Simulation summary

## Hf4C3 (#12), (3 1 -1) facet
r2SCAN results
remark: on (31−1), O next to Hf, H to C and Hf
dissociation barrier of adsorbed H2O (r2SCAN): 0.15 eV
transition-state energy ETS for dissociative adsorption of H2O (r²SCAN): -0.775 eV

## Sc3SiS2 (#71)
r2SCAN results
V/N: 18.7 Å3/atom

## AlSiCN (#156), P_i defect
the study of a defect (r²SCAN, against HSE06's band edges) results
E_form (mid-gap Fermi level, growth conditions favoring the defect): 7.96 eV
formation energy of the interstitial with the Fermi level at midgap, referenced to the pure element: 7.94 eV

## chalcopyrite copper indium disulfide
r2SCAN results
mass density: 4.76 g/cm^3
E_hull (compound itself excluded from the hull): -43 meV atom⁻¹
atomization energy per atom: 3.68 eV per atom
lab value: density = 4.75 g/cm³ (chalcopyrite)

## Sc3N2 (#166)
r2SCAN results
modulus of rigidity: 59 GPa
elastic modulus (E): 152 GPa

## HgPb3 (#123)
r²SCAN+rVV10 results
modulus of rigidity: 8 GPa
elastic modulus (E): 23 GPa

## hexagonal Y3Ge5 (#190)
r2SCAN results
modulus of rigidity: 57 GPa
elastic modulus (E): 139 GPa

## Sm3GaS6 (Pnnm)
HSE06 results
remark: 4f levels left out
calculated min. direct gap: 1.58 eV
calculated band gap with SOC: 1.53 eV

## antifluorite dimagnesium silicide
r²SCAN+rVV10 results
modulus of rigidity: 51 GPa
elastic modulus (E): 120 GPa
lab value: shear modulus = 47.6 GPa (single crystal, isotropic average of measured single-crystal elastic constants), Young's modulus = 117 GPa

## AgSbTeO2F6 (#14)
HSE06 results
calculated bandgap: 3.89 eV

## Zr8BC7 (#225), spin polarization neglected
r2SCAN results
calculated bandgap: 0.00 eV

## MnCo5Ga2 (I4/mmm)
r2SCAN results
net transport spin polarization along the majority-spin direction: 75 %
smallest principal plasma frequency: 4.69 eV
maximum plasma frequency over all directions: 5.02 eV
ρ × λ: 13.6 10⁻¹⁶ Ω m²
resistivity–mean free path product along the most favorable axis: 12.9 10⁻¹⁶ Ω m²
product of bulk resistivity and mean free path along the least favourable axis: 15.2 10⁻¹⁶ Ω m²

## V3GaN (#63), (1 3 1) facet
r2SCAN results
γ_surf: 2.17 J m⁻²

## MgBe2S3 (Cc), Au on Mg's site
r²SCAN, against HSE06's band edges results
donor ionisation energy (EC − ED): 3.54 eV
acceptor ionization energy ΔEA from the valence band edge: 1.64 eV
depth of the defect's deepest level from the nearer band edge: 1.64 eV

## Ba2Mg12Zn7 (#174)
r2SCAN results
net magnetic moment μ: 0.00 μ_B/atom

## ThPdSi (#186), (11-24) facet
r2SCAN results
γ_surf: 1.43 J m⁻²

## Sc2BC2 (#139)
r2SCAN results
crystal elongation from the Wulff construction: 1.51
degree of flatness of the equilibrium particle shape: 1
percentage area of the main crystallographic form in the equilibrium habit: 71 %
⟨γ⟩_Wulff: 1.50 J m⁻²
formation energy of a 5 nm nanoparticle: -0.541 eV per atom
ECS sphericity: 0.82

## NbNiSi (#62), (2 1 0) facet
the study of adsorption in BEEF-vdW (on RPBE's structures) results
BEEF-vdW ensemble spread of the O* binding energy: 0.24 eV
BEEF-vdW ensemble spread of the C* binding energy: 0.19 eV
BEEF-vdW error estimate for the adsorption energy of carbon relative to that of oxygen: 0.30 eV

## orthorhombic lanthanum scandium oxide, V_Sc⁰ defect, under scandium-rich conditions
r2SCAN results
E_form: 13.93 eV

## Ga7AlO12 (#2), Li_i defect
the study of a defect (r²SCAN, against HSE06's band edges) results
E_form (mid-gap Fermi level, growth conditions favoring the defect): 0.77 eV
formation energy of the interstitial with the Fermi level at midgap, referenced to the pure element: -1.57 eV

## scheelite-type SrZnF4
r2SCAN results
calculated bandgap: 5.91 eV

## Zr3GeSi (#65), (2 1 0) facet
r2SCAN results
electron work function: 3.74 eV

## In2TeS5 (P1), interstitial H
r²SCAN+rVV10, against HSE06's band edges results
depth of the defect's deepest level from the nearer band edge: 1.03 eV
donor ionisation energy (EC − ED): 1.03 eV
acceptor ionization energy ΔEA from the valence band edge: 1.56 eV
H⁺ interstitial formation energy at the valence band edge: -0.85 eV

## Mg7CdTa16O48 (#69), (1 1 1) facet
r2SCAN results
γ_surf: 1.54 J m⁻²